Calculated properties

BaWO3 in Pm-3m, no. 221 was studied in DFT (PBEsol), where its ΔEf equals -2.51 eV/atom.

Li3AuO2 in R-3c was studied in MACE-MPA-0+D3(BJ) (machine-learned potential) (remark: without LO-TO splitting), where its highest Γ-point phonon frequency equals 655 1/cm.

Within CHGNet 0.3.0+D3(BJ) (machine-learned potential), rock-salt NaCl in Fm-3m is found to have an atomic volume of 21.6 A^3/atom. Experimentally, it has a volume of 21.99 Å³/atom (293 K, diffraction).

K2Hg3Ge2Te8 in C2, no. 5 was studied in PET-OMat-S (machine-learned potential), where its bulk modulus B0 equals 12 GPa.